First-principles data

We ran r2SCAN on trigonal S in #154 and found that its bulk modulus B is 12 GPa. As measured, S (amorphous, glassy) has a bulk modulus of 7.9 GPa (273 K). We ran PBE on cubic Nb$_3$Cr$_2$FeB in #227 and found that its maximum atom-resolved spin moment is 0.740 μB. When InNbO4 in I-4m2 is calculated with PBEsol, the bulk modulus B is 171 GPa. Measurements on InNbO4 (wolframite, P2/c) find a bulk modulus of 179 GPa. When orthorhombic LaLuO$_3$ in #62 (+3% uniaxial strain along [001]) is calculated with SCAN, the energy difference ΔE with respect to the unstrained lattice is 8.413 meV/atom and the σ (uniaxial, tension positive) is 6.342 GPa. We ran PBEsol on CdZn4O5 in Cm (+0.8% biaxial strain in the (001) plane) and found that its maximum distance from Zn to its first-shell neighbors is 1.991 Å and its perpendicular strain ε$_⊥$ along the (001) normal is -1.145 %. When trigonal MgZn$_2$O$_3$ in #156 is calculated with r2SCAN, the calculated E$_g$^dir is 1.691 eV. Measurements on MgZn2O3 (alloy, P63mc) find a band gap of 3.99 eV (film, optical transmission). When SnGe2Si2 in R3m is calculated with PET-OMAD-S (machine-learned potential), the E$_{form}$ is 0.1 eV per atom. When zinc-blende InP in #216 is calculated with PBEsol+D3(BJ) (remark: without LO-TO splitting), the highest Γ-point phonon frequency is 311 cm⁻¹. Experiment gives InP (F-43m) a highest zone-centre phonon of 306.9 cm⁻¹ (zinc blende (B3), confocal micro-Raman). We ran PBEsol on NaLiS2 in P63/mmc and found that its bulk modulus B is 33 GPa. When cubic Ni$_2$ZnCu in #225 is calculated with revPBE, the average Fermi velocity is 5.525 10⁵ m/s. We ran PBEsol on HfGe3O8 in Cmmm (-2.4% biaxial strain in the (001) plane) and found that its energy difference ΔE with respect to the unstrained lattice is 14.73 meV/atom and its mean biaxial stress (tension positive) is -9.628 GPa. We ran PBEsol on MnFe3 in P2/m and found that its E$_{form}$ is 0.1 eV per atom. We ran PBE on trigonal Sn$_2$Ge$_5$C in #156 (remark: doubtful: it includes the strain energy of another functional's geometry) and found that its E$_{form}$ is 0.5 eV per atom. We ran GFN1-xTB (tight binding) on rock-salt GaAs in Fm-3m and found that its G$_{VRH}$ is 19.30 GPa, its Young's modulus (Voigt–Reuss–Hill average) is 52.92 GPa, its C$_{11}$ is 111.9 GPa, its C$_{12}$ is 46.49 GPa, its C$_{44}$ is 13.37 GPa and its Poisson's ratio from the Hill-averaged bulk and shear moduli is 0.371. In experiments on GaAs (F-43m), the shear modulus is 46.6 GPa, the Young's modulus is 118 GPa and the Poisson's ratio is 0.24. We ran PBE on orthorhombic ScNbGe$_2$ in #31 (-0.75% biaxial strain in the (100) plane) and found that its calculated bandgap energy is 0.0 eV. We ran PBE on L21 Ni$_2$MgSn and found that its C$_{44}$ is 69.71 GPa, its Poisson's ratio from the Hill-averaged bulk and shear moduli is 0.328, its polycrystalline longitudinal sound velocity is 4.771 km/s, its transverse sound velocity v$_t$ of the polycrystalline aggregate is 2.415 km/s and its θ$_D$^el is 325.2 K. We ran AM05 on monoclinic BaS$_2$ in #15 (+6.75% shear strain between [100] and [010]) and found that its frequency of the lowest Γ-point optical mode (negative values denote imaginary frequencies) is 66.21 cm⁻¹. We ran PBE on Cu2InGaO4 in Pnnm (-1% biaxial strain in the (100) plane) and found that its maximum distance from Cu to its first-shell neighbors is 1.850 Å and its perpendicular strain ε$_⊥$ along the (100) normal is 0.898 %. When hexagonal CsSr$_2$AsCl$_2$ in #187 is calculated with PBEsol, the unit cell dimension a is 4.388 Å, the c is 11.95 Å, the crystallographic density D$_x$ is 3.783 g cm⁻³, the mean NN distance is 3.172 Å, the min. Cs–1NN distance is 3.392 Å and the maximum distance from Cs to its first-shell neighbors is 3.392 Å. We ran PBE on Sr2TiNbO6 in P4/mmm (at 4 GPa) and found that its volume per atom is 13 Å3/atom. We ran HSE06@PBE on MgTe in P63mc and found that its calculated bandgap energy is 3.1 eV. When MgTe (phase not stated) is measured, the band gap is 3.6 eV. When KLi6BiO6 in R-3m (+0.5% uniaxial strain along [1-100]) is calculated with PBE+D4, the electron effective mass is 0.49 m₀. When trigonal WNb$_3$Mo$_2$C$_3$ in #156 is calculated with PET-OMat-S (machine-learned potential), the C$_{44}$ is 90.42 GPa, the Poisson's ratio from the Hill-averaged bulk and shear moduli is 0.292, the polycrystalline longitudinal sound velocity is 6.438 km/s, the transverse sound velocity v$_t$ of the polycrystalline aggregate is 3.487 km/s and the θ$_D$^el is 487.7 K. When CoNiGeSi in P4mm (+1.5% biaxial strain in the (100) plane) is calculated with LDA, the volume per atom is 12 Å3/atom. When orthorhombic PtNi$_6$CuAl$_8$ in #47 is calculated with LDA, the unit cell dimension a is 2.864 Å, the b is 5.724 Å, the c is 11.62 Å, the crystallographic density D$_x$ is 7.204 g cm⁻³, the mean NN distance is 2.471 Å and the min. Ni–1NN distance is 2.443 Å. We ran RPBE on orthorhombic BeGeF$_4$ in #62 (remark: doubtful) and found that its directional harmonic mean hole mass ⟨1/m$_h$*⟩⁻¹ is 2.996 m₀. When orthorhombic HfZr$_2$TiO$_8$ in #21 (-1% uniaxial strain along [100]) is calculated with PBEsol, the electron effective mass is 0.84 m₀. We ran PBE+D3(BJ) on Cd3SSe2 in R3 (+1% biaxial strain in the (0001) plane) and found that its directional harmonic mean hole mass ⟨1/m$_h$*⟩⁻¹ is 0.212 m₀. When cubic AlPt in #221 (on the lattice of NiPt) is calculated with PBE, the near-Fermi-level density of states (DOS, window half-width ≈ 0.2 eV) is 0.320 states/eV per atom. When B2 TaRu in #221 is calculated with r2SCAN, the calculated bandgap energy is 0.0 eV. When monoclinic Ag$_{10}$CoPb$_3$O$_{12}$ in #5 is calculated with PBE+U, the unit cell dimension a is 14.17 Å, the b is 10.25 Å, the c is 5.906 Å and the cell angle beta (conventional cell) is 114.6 degrees. We ran MACE-MPA-0 (machine-learned potential) on trigonal MgCdZn$_2$Se$_4$ in #156 and found that its bulk modulus B is 48 GPa.